Simulation summary

CaCo2Si2 in I4/mmm, No. 139, spin-orbit: if heavy; phonons alone in r2SCAN, at 300 K; ρ_ph(300 K) from r2SCAN with any SOC correction 11.56 μΩ cm; electron MFP at 300 K (r²SCAN, incl. SOC correction if any) 14.6 nm
rock-salt LuSe in Fm-3m, No. 225; r²SCAN; cell volume per atom 22.0 Å3/atom; vs measured: volume = 21.67 Å³/atom (diffraction)
ordered Ta0.5Nb0.5Ni3 in P4/mmm, No. 123; r²SCAN; enthalpy of formation -0.31 eV atom⁻¹
Ni2IrPt2 in C2/m, No. 12; r2SCAN+rVV10; cell volume per atom 13.2 Å3/atom
Sc3IrO6 in R-3; r2SCAN+rVV10; modulus of elasticity in shear 63 GPa; elastic modulus 172 GPa
ZnBeS2 in I-42d, No. 122, carriers: both; a model fitted to full electron-phonon transport (PBEsol, on bands fitted to HSE06's, with spin-orbit coupling); p-type PF_max (averaged over directions, model fitted to full electron-phonon matrix elements) 14 μW/(cm K²)
PbAl2S4 in Cccm; HSE06; enthalpy of formation -1.07 eV atom⁻¹
YHfONS in P3m1, No. 156; r²SCAN; modulus of elasticity in shear 76 GPa; elastic modulus 195 GPa
CdSb-type ZnAs, temperature: 900, bands: hse06, carriers: holes, doping: 19; perturbation theory (r2SCAN); AMSET input high-frequency relative permittivity 16.4
V2SiSe4 in Pnma; r²SCAN; modulus of elasticity in shear 35 GPa; elastic modulus 88 GPa
NiOsTe4 in P21/c, No. 14; r²SCAN; enthalpy of formation -0.13 eV atom⁻¹
LiGa6Si in R-3m, No. 166, temperature: 900, bands: hse06, carriers: electrons, doping: 19; AMSET without the carriers' screening of phonons (r2SCAN's bands fitted to HSE06's, with spin-orbit coupling); relative contribution of polar optical phonons to electron scattering in the pure crystal at 900 K 81 %; 1/τ_POP (electrons, pure crystal, 900 K) 32.4 per ps; AMSET thermopower at n = 10¹⁹ cm⁻³ and T = 900 K -297 uV/K
Ca2PbGe2SiO9 in P-1, No. 2; r²SCAN; density 4.83 g cm⁻³; energy above the convex hull of competing phases 8 meV atom⁻¹; cohesion energy 5.45 eV atom⁻¹
SnAsP in Pbam; r2SCAN+rVV10; cell volume per atom 25.2 Å3/atom
MgVSiO4 in Imma; r2SCAN+U; modulus of elasticity in shear 116 GPa; elastic modulus 291 GPa
ZnAl3ZrN5 in P21, No. 4; r²SCAN; enthalpy of formation -1.37 eV atom⁻¹